First-principles data

When Mn₂IrCoGe₂ (space group P-6m2, No. 187) (-1% biaxial strain in the (0001) plane) is calculated with PBEsol, the total magnetic moment per atom is 0.96 μB/atom.

We ran SevenNet-l3i5 (machine-learned potential) on Zn₅STe₄ (space group R3m, No. 160) (remark: without LO-TO splitting) and found that its ω_max(Γ) is 279 cm⁻¹.

When MgZn₅P₄ (space group P-42m, No. 111) (on the lattice of MgZn5As4) is calculated with PBE, the mean nearest-neighbour distance is 2.573 Å and the average distance from the P site to its 6 nearest neighbors is 2.595 Å.

When CdZn₃S₃Se (space group R3m, No. 160) (+2% biaxial strain in the (0001) plane) is calculated with PBEsol (remark: doubtful), the static relative permittivity is 10.1.

We ran PBE on W3MoSe8 (space group Pmm2) (remark: doubtful) and found that its average electron effective mass is 0.77 m_0.

We ran MACE-MPA-0 (machine-learned potential) on Fe2CoPd (space group Cmmm) and found that its formation energy is 0.04 eV/atom.

We ran PBEsol on W₃ZrS₄Se₄ (space group P-6m2, No. 187) (-1.2% biaxial strain in the (0001) plane) and found that its density of states within about 0.4 eV of the Fermi energy is 0.262 states/eV per atom.

When Ni₂AlGe (space group Fm-3m, No. 225) is calculated with PET-OMat-S (machine-learned potential), the average volume per atom is 12.2 Å3/atom.

When a sheet of BiSbTe3 is calculated with revPBE, the calculated E_g^dir is 1.067 eV.

When dilithium oxide (space group Pn-3m, No. 224) is calculated with PBE, the calculated band gap is 2.61 eV. When Li2O (Fm-3m) is measured, the optical gap is 6.6 eV (optical absorption).

We ran rigid-ion Morse (force field) on Mg₂GeSnO₆ (space group R3, No. 146) and found that its average volume per atom is 10.7 Å3/atom.

When tetragonal Ruddlesden-Popper Sr₃Hf₂O₇ (+2.4% uniaxial strain along [110], other dimensions held) is calculated with PBE, the calculated E_g^dir is 3.802 eV.

When a 2D sheet of VReSe₂S₂ (+0.5% uniaxial strain in its plane, at right angles to a shortest lattice vector) is calculated with PBE, the calculated E_g^dir is 1.179 eV.

When LaCo₂B₂ (space group I4/mmm, No. 139) (-0.8% biaxial strain in the (001) plane) is calculated with r2SCAN, the strain perpendicular to the (001) plane is 0.680 %.

When KYTi₂O₆ (space group I-42m, No. 121) is calculated with MACE-MPA-0+D3(BJ) (machine-learned potential) (remark: without LO-TO splitting), the ω_max(Γ) is 800 cm⁻¹.

We ran r2SCAN on TbAs (space group Fm-3m) and found that its average volume per atom is 25.0 Å3/atom. When it is measured, the volume is 24.73 Å³/atom (diffraction).

We ran PBEsol on Si₂SnGe (space group P-4m2, No. 115) (remark: doubtful: the gap is so narrow that the bands may be crossed or inverted) and found that its calculated E_g^dir is 0.170 eV.

When thortveitite-type dimagnesium diphosphate (+0.8% biaxial strain in the (001) plane) is calculated with PBEsol, the average electron effective mass is 0.46 m_0.

We ran PET-MAD-S 1.6 (machine-learned potential) on CdPbS₂ (space group P4/mmm, No. 123) and found that its average volume per atom is 21.7 Å3/atom.

When Li₆PAs (space group P-6m2, No. 187) (+4.5% biaxial strain in the (10-10) plane, other dimensions held) is calculated with PET-MAD-S 1.6 (machine-learned potential), the total energy per atom referenced to zero strain is 17.62 meV per atom and the average in-plane normal stress (+ tensile, − compressive) is 3.674 GPa.

When HfRuN₂ (space group P4/mmm, No. 123) is calculated with PBEsol, the elastic tensor component C12 is 334.0 GPa, the elastic tensor component C13 is 140.6 GPa, the elastic tensor component C33 is 641.7 GPa, the elastic tensor component C44 is 34.27 GPa, the largest on-site spin moment is 0.399 Bohr magnetons and the Hill-averaged Poisson ratio is 0.370.

When In4GaAlN6 (space group Cm) (+1% uniaxial strain along [001]) is calculated with revPBE, the total energy per atom referenced to zero strain is 0.739 meV per atom and the σ_uniaxial (tensile > 0) is 1.602 GPa.

When LaGdO₂S (space group P3m1, No. 156) (-3% uniaxial strain along [11-20]) is calculated with PBE, the largest on-site spin moment is 6.772 Bohr magnetons, the total energy per atom referenced to zero strain is 6.898 meV per atom and the σ_uniaxial (tensile > 0) is -3.876 GPa.

We ran r2SCAN on NaH₂As₃O₉ (space group P-1, No. 2) and found that its average volume per atom is 11.6 Å3/atom. Experiment gives NaH2As3O9 (P-1) a volume of 11.56 Å³/atom (diffraction).

When YGe₂TaO₈ (space group I-4m2, No. 119) is calculated with PBE, the formation energy is -2.37 eV/atom.

When Fe₂PtCo (space group I4/mmm, No. 139) (on the lattice of Fe2PtPd) is calculated with PBEsol, the Drude plasma energy ħω_p along the c axis is 5.443 eV, the direction-averaged ρλ is 7.082 10⁻¹⁶ Ω m², the ρλ figure of merit for basal-plane transport is 6.279 10⁻¹⁶ Ω m² and the (ρλ)_c is 9.516 10⁻¹⁶ Ω m².

We ran PBE on MgPb₄SSe₄ (space group I4mm, No. 107) and found that its calculated E_g^dir is 0.736 eV.

When BeBrCl (space group Ima2, No. 46) (+2% uniaxial strain along [001], other dimensions held) is calculated with LDA, the average electron effective mass is 0.32 m_0.

We ran PBE on beta-disodium disulfide and found that its calculated band gap is 1.22 eV.

We ran Tersoff (force field) on Si₁₁C (space group Pm, No. 6) (-0.5% biaxial strain in the (001) plane) and found that its total energy per atom referenced to zero strain is 0.704 meV per atom and its average in-plane normal stress (+ tensile, − compressive) is -1.215 GPa.

We ran PBEsol on TaVN2 (space group Imm2) (on the lattice of TaNbN2) and found that its calculated band gap is 0.00 eV.

We ran PBEsol on BVO₄ (space group I-4, No. 82) (remark: doubtful) and found that its hole eff. mass (directional harmonic avg.) is 2.161 m_0.